Hf4Mn3Cu (#47)
functional: r2SCAN
Curie temperature: 786 K
mean field temperature: 1100 K
Curie Weiss temperature: 1100 K
magnon bandwidth: 550 meV

Pd2PtSn (#123)
functional: r2SCAN
lowest plasmon: 21.52 eV
width of hyperbolic range: 0.00 eV

BiAsSe3 (#11)
functional: r2SCAN with spin–orbit coupling
remark: The undoped crystal's own electrons and holes change the coefficient by 10 μV/K or more up to 10¹⁹ per cm³ at 600 K and up to 10²⁰ at 900 K, and the second set's often at heavier doping and lower temperature too. Those values hang on the gap, and on giving electrons and holes the same relaxation time. r2SCAN usually makes a gap too narrow. HSE06 gives these bands a gap of 0.67 eV
undoped Seebeck coefficient (best conducting, 900 K): -2 μV/K

Co3Al2Si (#123)
functional: r2SCAN
lowest plasmon: 21.43 eV
width of hyperbolic range: 0.00 eV

Hf3Zr3MnSb2 (#189)
functional: r2SCAN with spin–orbit coupling
orbital moments (spins along c, Hf): -0.014 μB
orbital moments (spins along c, Mn): -0.042 μB
orbital moments (spins along b, Hf): -0.010 μB
orbital moments (spins along b, Zr): 0.004 μB
orbital moments (spins along b, Mn): -0.043 μB

La2AlSi (#38)
functional: r2SCAN
mean Bader charge (La): 1.20 e
mean Bader charge (Al): -0.23 e
mean Bader charge (Si): -2.16 e

Cu2O (110) with a NbO (110) overlayer
functional: r2SCAN+rVV10
interface dipole: -1.10 eV

Ca8Pt2Si (#8)
functional: r2SCAN
field gradient Vzz (Pt): -13.7 ×10²¹ V/m²
field gradient's asymmetry (Pt): 0.41

Y3Rh2AuZn3 (#189), gold-197 Mössbauer spectra
functional: r2SCAN
quadrupole splitting (Au): 1.38 mm/s
field gradient Vzz (Au): 13.0 ×10²¹ V/m²
field gradient's asymmetry (Au): 0.00

Fe2Ni6Ga (C2/m)
functional: r2SCAN with spin–orbit coupling
magnetic anisotropy constant: 0.32 MJ/m³
magnetic anisotropy energy: 0.025 meV per magnetic atom
magnetic anisotropy field: 0.73 T
magnetic hardness parameter: 0.57
bound on the energy product: 249 kJ/m³

AgZnPO4 (P21/c), at 300 K
functional: r2SCAN
lattice thermal conductivity within one 100 nm grain (b): 0.91 W/(m K)

Ca3AuGa2 (#65)
functional: r2SCAN
field gradient Vzz (Au): 2.86 ×10²¹ V/m²
field gradient's asymmetry (Au): 0.45
quadrupole coupling size (Au): 37.9 MHz
highest NQR line (Au): 19.6 MHz

CaBi2RuO8 (#10)
functional: r2SCAN
field gradient's asymmetry (Bi): 0.04

rhombohedral LAO (#167), Al monovacancy (VAl)
functional: PBE0
metastable transition level above valence band (0/-1): 1.55 eV
metastable transition level above valence band (-1/-2): 1.65 eV
metastable transition level above valence band (-2/-3): 1.25 eV

ErIrGe2 (Immm)
functional: r2SCAN
field gradient Vzz (Ir): -14.9 ×10²¹ V/m²
field gradient's asymmetry (Ir): 0.70
quadrupole coupling size (Ir): 293 MHz
highest NQR line (Ir): 158 MHz

MgNi2O4 (C2/m)
functional: r2SCAN+U
magnetisation: 0.33 T

GeOSe (P21/c), at 300 K
functional: r2SCAN+rVV10
lattice thermal conductivity: 2.3 W/(m K)
isotopically pure lattice thermal conductivity: 2.4 W/(m K)
lattice thermal conductivity in 100 nm grains: 2.1 W/(m K)
lattice thermal diffusivity: 1.5 mm²/s
heat capacity weighted anharmonic linewidth percent of frequency: 2.2

RhSi2O(PO4)3 (#150), at T = 600 K
functional: r2SCAN
four phonon percent of heat carrying phonons scattering: 26
tunnelling percent of conductivity: 52

BaN (#12), at T = 300 K
functional: r2SCAN+rVV10
median free path (heat carriers): 17 nm
median lifetime (heat carriers): 9.0 ps

MgCdGe2As4 (#82), As monovacancy (VAs)
functional: HSE06
transition level above valence band (+1/0): 0.36 eV
transition level below conduction band (+1/0): 0.75 eV
transition level above valence band (0/-1): 0.41 eV
transition level below conduction band (0/-1): 0.70 eV

Rb4PuO5 (#87)
functional: r2SCAN shifted to the HSE06 gap
refractive index at long wavelengths: 1.75
electronic permittivity: 3.06
refractive index at 589 nm: 1.81
birefringence at long wavelengths: 0.012
birefringence at 589 nm: 0.046
Abbe number: 10

Rh3Ir2Pt4 (C2/m), 193Ir Mössbauer spectrum
functional: r2SCAN
quadrupole splitting (Ir): -0.07 mm/s
field gradient Vzz (Ir): -0.44 ×10²¹ V/m²
field gradient's asymmetry (Ir): 0.34

C16H16CdN6O8 (#2)
functional: r2SCAN+rVV10 shifted to the HSE06 gap
onset of direct absorption at 10 per μm: 5.13 eV

α-lithium iridate (#12)
functional: r2SCAN+D4
theoretical band gap: 0.54 eV
expt.: band gap 0.34 eV (optical conductivity onset)

Zr2MnFe (#123)
functional: r2SCAN
Curie temperature: 763 K
mean field temperature: 1020 K
Curie Weiss temperature: 961 K
magnon bandwidth: 386 meV
spin wave stiffness: 958 meV Å²
exchange stiffness: 19 pJ/m

Cs3AgHg2F9 (#164)
functional: r2SCAN
field gradient Vzz (Hg): -0.71 ×10²¹ V/m²
field gradient's asymmetry (Hg): 0.00
quadrupole coupling size (Hg): 6.66 MHz
highest NQR line (Hg): 3.33 MHz

LiSrBi (Pnma)
functional: HSE06 with spin–orbit coupling
undoped Seebeck coefficient (a, 300 K): 713 μV/K
undoped Seebeck coefficient (a, 600 K): 334 μV/K
undoped Seebeck coefficient (a, 900 K): 216 μV/K
undoped Seebeck coefficient (b, 300 K): -473 μV/K
undoped Seebeck coefficient (b, 600 K): -201 μV/K
undoped Seebeck coefficient (b, 900 K): -122 μV/K

LaBiO4 (#15), neutral La monovacancy (VLa), La-rich conditions
functional: r2SCAN
unrelaxed formation energy: 16.40 eV

Ag2CdSiTeS3 (#8)
functional: r2SCAN
rms displacement at 298 K (Ag, a): 0.181 Å
rms displacement at 298 K (Ag, b): 0.209 Å
rms displacement at 298 K (Ag, c): 0.168 Å
rms displacement at 298 K (Cd, a): 0.134 Å
rms displacement at 298 K (Cd, b): 0.143 Å
rms displacement at 298 K (Cd, c): 0.151 Å

MoPd2Au (#160)
functional: r2SCAN
quadrupole coupling size (Au): 145 MHz
highest NQR line (Au): 72.3 MHz

I4/mmm Bi2O2Se(103) on Immm RbO(001)
functional: r2SCAN+rVV10 with HSE06 band edges
conduction offset (film less substrate): -3.28 eV

SrAu2In2 (#139)
functional: r2SCAN
quadrupole coupling size (Au): 150 MHz
highest NQR line (Au): 74.9 MHz